formula & space group & case & functional & result & expt. \\
\hline
W$_2$CuLi$_2$O$_8$ & P$\bar{1}$ & - & r²SCAN+U & energy to give off O2 3.53 eV per molecule; mass that the first step gives off as O2 2.8 % & - \\
LiYGe & F-43m & - & r²SCAN+rVV10 & density 3.93 g/cm³; energy above competing phases 151 meV/atom; cohesive energy 4.02 eV/atom & - \\
triiron nitride (Fe$_3$N) & C222$_1$ & - & DFT (r2SCAN) & largest atomic moment 2.55 μB; magnetisation 0.00 T; size of the spin polarisation at Fermi level 0.00 %; lead of parallel spins over the best other order -31 meV per magnetic atom & Fe3N (P6322): ordered moment = 2 μB (powder, for Fe, SQUID magnetometry); Fe3N (ε, P6322): saturation magnetisation = 1.407 T (298 K) \\
ZrNb5C5 & C2/m & dilute N solute & DFT (r2SCAN) & heat of solution of N on C's site -2.75 eV; heat of solution of N on C's site at saturation 0.35 eV; change of volume by one atom of N on C's site -1.3 Å³ & - \\